Computed values

Crystal; Symmetry; Case; Functional; Remark; Result; measured
CdGe2SnTe5; #156; -; PET-OMat-S (machine-learned potential); doubtful: it includes the strain energy of another functional's geometry; heat of formation -0.1 eV/atom; -
Tl3SbS3; #160; +6.75% shear strain between [0001] and [1-100]; PBEsol; doubtful: the k-points may have missed a band edge, or a crossing of bands; electron band mass 0.26 m_0; unstrained Tl3SbS3 (R3m): electron mass 0.12 m_e (10 K, from exciton line shapes in wavelength-modulated reflection)
GaAlO3; #161; -3% uniaxial strain along [0001]; PBE; -; ΔE vs. the undeformed cell 9.120 meV per atom; -
Ba3Sn2TiO9; #123; +1.6% biaxial strain in the (100) plane; HSE06; -; calculated smallest direct gap 2.975 eV; -
Pb2Ga2Te5; #164; -; rVV10; -; "D_calc 6.981 g/cc; avg. NN distance rNN 3.066 Å; lattice parameter along the a axis 4.405 Å; lattice constant c 16.87 Å; mean bond length between the Pb site and its 6 nearest neighbours 3.253 Å"; -
MnCo3Pt2Pd2; #47; -; MACE-MPA-0 (machine-learned potential); -; bulk modulus B 173 GPa; -
CoHfF6; #67; -; PBE+U; -; largest local magnetic moment (spin contribution) 2.820 μ_B; -
CdHgTe2; #115; -; PBE; -; heat of formation -0.3 eV/atom; -
SnSSe; P2/m; +1% uniaxial strain along [001]; GLLB-SC; -; calculated bandgap energy 1.3 eV; SnSSe (alloy, P-3m1): band gap 1.59 eV (nanostructure, diffuse reflectance)
ThAu2Al2; #129; +1.5% biaxial strain in the (110) plane; PET-OMat-S (machine-learned potential); without LO-TO splitting; ω_max(Γ) 319 1/cm; -
Sc2InP3; #187; -; PBEsol; -; calculated bandgap energy 0.0 eV; -
lonsdaleite (carbon); -; -; rev-vdW-DF2; -; V/N 6 Å³ per atom; volume 5.66 Å³/atom (diffraction)
Mg4Se3S5; #1; -; PBE; -; electron band mass 0.18 m_0; -
SiGe; P-3m1; -; PBE; -; lowest optical phonon frequency at Γ (imaginary shown as negative) 74.81 1/cm; -
CoAuCu2Zn4; #47; -; PBE; -; V/N 14 Å³ per atom; -
GeSb2Se4; -; 2D sheet, -1.5% biaxial strain in its plane; LDA; doubtful; ionization energy 5.6 eV; -
Fe3Co3B4O12; #146; -; PBE+U; -; V/N 11 Å³ per atom; -
Mg3ZnSe4; #156; -; PBEsol; -; "D_calc 3.742 g/cc; avg. NN distance rNN 2.518 Å; lattice parameter along the a axis 4.147 Å; lattice constant c 13.54 Å; mean bond length between the Mg site and its 4 nearest neighbours 2.555 Å"; -
PbGeAs2; #160; -; PBEsol; -; heat of formation 0.2 eV/atom; -
AgLi2N; P4/mmm; -; PBEsol; -; "D_calc 3.608 g/cc; avg. NN distance rNN 1.978 Å; lattice parameter along the a axis 3.915 Å; lattice constant c 4.077 Å; mean bond length between the Li site and its 2 nearest neighbours 1.957 Å"; -
Al3P2As; Imm2; -; PBE; doubtful; electron band mass 0.33 m_0; -
CdInGaS4; #16; on the lattice of CdInGaSe4; HSE06; -; calculated smallest direct gap 2.166 eV; unstrained CdInGaS4 (phase not stated): smallest direct gap 2.85 eV (single crystal, 77 K, optical absorption edge)
PbCl2 (lead chloride); -; 2D sheet, +1.5% biaxial strain in its plane; PBEsol; -; lowest optical phonon frequency at Γ (imaginary shown as negative) 78.89 1/cm; -
monoclinic indium monoselenide; -; -; PBE+D3(BJ); -; calculated bandgap energy 0.6 eV; InSe (phase not stated): band gap 1.2 eV
TmMnAl3; #62; -; PBE; -; "lattice parameter along the a axis 8.338 Å; b 3.975 Å; lattice constant c 10.85 Å"; -
Co7Ga6Ge2; #227; -; PBE; -; net magnetization 0.0 Bohr magnetons per atom; -
K2ClBr; #123; -; MACE-MPA-0 (machine-learned potential); -; "GH 7.70 GPa; aggregate Young's modulus Y (VRH) 19.92 GPa; C11 43.91 GPa; C12 1.88 GPa; C13 2.30 GPa; C33 44.28 GPa"; -
cadmium dolomite (MgCdC2O6); -; +3.6% shear strain between [1-100] and [0001]; WC; -; "ΔE vs. the undeformed cell 1.835 meV per atom; shear component of the stress tensor 1.548 GPa"; -
Ca2ZrTiO6; #25; -; PBEsol; -; calculated smallest direct gap 2.975 eV; -
HfZrO4 (HZO); #65; +2.25% shear strain between [100] and [010]; SevenNet-l3i5+D3(BJ) (machine-learned potential); -; lowest optical phonon frequency at Γ (imaginary shown as negative) 109.3 1/cm; -
anatase (titanium dioxide); -; started as C2/c; GW (G₀W₀@PBE); -; calculated smallest direct gap 3.954 eV; smallest direct gap 3.5 eV (anatase)
SrBaPb2S6; #121; -; revTPSS; doubtful; electronic density of states near the Fermi level (within about 0.2 eV) 0.042 states/eV per atom; -